DFT results

With PBEsol, we obtain for Fr<sub>3</sub>Cs<sub>3</sub>H<sub>2</sub>F<sub>4</sub> (C2/m) a hole mass (harmonic mean over directions) of 6.934 m_e, a shear modulus (Hill average) of 9.31 GPa, a Young's modulus (Hill average) of 23.90 GPa, a highest zone-centre vibration of the computed cell of 672.2 cm⁻¹, an energy of mixing from Fr3HF2 and Cs3HF2 in the P-3m1 structure of 1.291 meV/atom and a Poisson's ratio (Hill average) of 0.283.

Calculations on ordered Mg<sub>0.75</sub>Cd<sub>0.25</sub>S (P-43m) (uniaxial strain ∥ [001]: -1.5%) with r2SCAN (remark: without LO-TO splitting) yield a highest zone-center phonon frequency of 346 cm-1.

With r2SCAN, we obtain for Cs<sub>2</sub>SrPb<sub>2</sub>Se<sub>4</sub> (C2/m) (-1% biaxial strain parallel to (001)) (remark: without LO-TO splitting) a highest zone-center phonon frequency of 179 cm-1.

With r2SCAN, we obtain for B2 W<sub>0.5</sub>Mo<sub>0.5</sub> a formation energy of -0.01 eV/atom.

With PBEsol, we obtain for MgSc<sub>2</sub>HfO<sub>6</sub> (R3) a calculated smallest direct gap of 4.619 eV.

In experiments on Bi2Te2Se (R-3m), the formation enthalpy is -102 kJ/mol (at 298 K, by electromotive force measurements). With r2SCAN+SOC, we obtain for Bi<sub>2</sub>Te<sub>2</sub>Se (Immm) a formation energy of -0.15 eV/atom.

With PBEsol, we obtain for Au<sub>2</sub>AgIn (P4/mmm) a volume of 17.9 Å³/atom.

With r2SCAN+D3(BJ), we obtain for KAuH<sub>2</sub> (R-3m) a volume of 20.7 Å³/atom.

With r2SCAN, we obtain for AgBC4P3N (R3m) a mean electronic relative permittivity of 3.287, a long-wavelength refractive index (mean over directions) of 1.813 and a birefringence (extraordinary less ordinary index) of -0.206.

Calculations on CsRbIn<sub>2</sub>O<sub>2</sub> (Cm) with LDA (remark: without LO-TO splitting) yield a highest zone-center phonon frequency of 397 cm-1.

Calculations on MgAg<sub>2</sub>GeSe<sub>4</sub> (I-4) (uniaxial strain ∥ [100]: +1.6%) with PBEsol yield a volume of 25.3 Å³/atom.

Calculations on Zn2Cd3SSe4 (Imm2) with PET-OMat-S (machine-learned potential) yield a volume of 26.5 Å³/atom.

With rVV10, we obtain for VN<sub>2</sub>S<sub>6</sub> (R3) a volume of 17.9 Å³/atom.

Experimentally, Ba2OTe (P4/nmm) has a band gap of 2.93 eV (single crystal, optical absorption edge). Calculations on Ba<sub>2</sub>OTe (P4/nmm) with HSE06 yield a calculated smallest direct gap of 2.661 eV.

Calculations on Pb<sub>4</sub>SSe<sub>2</sub>Te (P2/m) (-0.8% biaxial strain parallel to (001)) with optB88-vdW yield an energy relative to the unstrained cell of 0.837 meV/atom and a mean in-plane stress, positive in tension of -0.552 GPa.

Calculations on MgCdZnO<sub>3</sub> (P3m1) (-1% biaxial strain parallel to (0001)) with r2SCAN yield a strain normal to the (0001) plane of 0.761 %.

With HSE06, we obtain for CrCu3Te2Se2 (Cmm2) a density of states within about 0.4 eV of the Fermi level of 0.359 states/eV per atom, a spin polarisation near the Fermi level of 40.64 %, a largest spin moment on one atom of 2.751 μB and an energy of mixing from CrCu3Se4 and CrCu3Te4 in the P-43m structure of 1.131 meV/atom.

With mBEEF, we obtain for Rb<sub>2</sub>Cd<sub>2</sub>OSe<sub>2</sub> (C2/m) a formation energy of -1.14 eV/atom.

With PBEsol, we obtain for Mg<sub>2</sub>Pb<sub>3</sub> (R-3m) (sheared by +2.4% between the [0001] and [11-20] axes) a density of states within about 0.2 eV of the Fermi level of 0.496 states/eV per atom, an energy relative to the unstrained cell of -0.174 meV/atom and a shear stress of -0.016 GPa.

With HSE06+BSE, we obtain for ordered Al<sub>0.5</sub>Ga<sub>0.5</sub>N (Pmn2<sub>1</sub>) a refractive index at 589 nm with excitons of 2.313.

With PBEsol, we obtain for W<sub>3</sub>Fe (Cmmm) a calculated band gap of 0.00 eV.

Experimentally, NiMn (Pm-3m) has a volume of 13.23 Å³/atom (diffraction). With PBEsol, we obtain for B2 NiMn a volume of 11.8 Å³/atom.

With HISS, we obtain for FeMn4 (I4/m) (at 12 GPa) (remark: doubtful: the run may have ended in a false, metastable or unconverged electronic or spin state) a density of states within about 0.4 eV of the Fermi level of 0.503 states/eV per atom and a largest spin moment on one atom of 4.380 μB.

With r2SCAN+D3(BJ), we obtain for Cd<sub>2</sub>OTe (P3m1) (pressure: 1 GPa) a density of states within about 0.2 eV of the Fermi level of 0.214 states/eV per atom and a mean Fermi velocity of 4.117 10⁵ m/s.

With HSE06+D3(BJ), we obtain for ZrTi<sub>2</sub>S<sub>2</sub>Se<sub>4</sub> (P3m1) a bulk modulus of 46 GPa.

Calculations on La2CSe (P63/mmc) with PBEsol yield a volume of 24.1 Å³/atom.

With r2SCAN, we obtain for RbBrF<sub>2</sub> (P6<sub>3</sub>/mmc) (+2% biaxial strain parallel to (0001)) (remark: without LO-TO splitting) a highest zone-center phonon frequency of 502 cm-1.

With HSE06, we obtain for Cu<sub>2</sub>MnSiSe<sub>4</sub> (I-42m) a net magnetic moment of 0.62 μB/atom.

With HSE06, we obtain for LiC<sub>2</sub>O<sub>2</sub> (C2/m) a shortest distance from O to its first shell of neighbours of 1.242 Å and a longest distance from O to its first shell of neighbours of 1.249 Å.

Calculations on Pb<sub>5</sub>C<sub>2</sub>Ge<sub>2</sub>Sn (R3m) with PBEsol yield a formation energy of 0.83 eV/atom.

With MACE-MPA-0 (machine-learned potential), we obtain for Na<sub>2</sub>AuPO<sub>4</sub> (I-42m) a lowest optical phonon at the zone centre (negative if imaginary) of -75.30 cm⁻¹.

Calculations on VWCN (P3m1) with vdW-DF-cx yield a density of states within about 0.2 eV of the Fermi level of 0.221 states/eV per atom and a mean Fermi velocity of 2.701 10⁵ m/s.